First-principles data

| Crystal | Symmetry | System | Functional | Remark | Result | observed |
|---|---|---|---|---|---|---|
| PtPdNi₂Ge₄ | No. 6 | biaxial ε_∥ = +2%, (001) plane | PET-OMat-S (machine-learned potential) | - | E(ε) − E(0) 5.985 meV per atom; direction-averaged in-plane stress σ_ip (positive for tension) 2.988 GPa | - |
| ordered Sn₀.₂₅Ge₀.₇₅Te | No. 8 | biaxial ε_∥ = -1.2%, (001) plane | DFT-PBEsol | - | calculated energy band gap 0.28 eV | - |
| Mn₂As | No. 129 | magnetic ordering: ferromagnetic | DFT-PBEsol | - | V/N 13.2 Å³ per atom | Mn2As (P4/nmm): volume 14.86 Å³/atom (diffraction) |
| PbSiCSn | P3m1 | - | PET-MAD-S 1.6 (machine-learned potential) | without LO-TO splitting | highest-frequency Γ mode without LO–TO splitting 769 cm^-1 | - |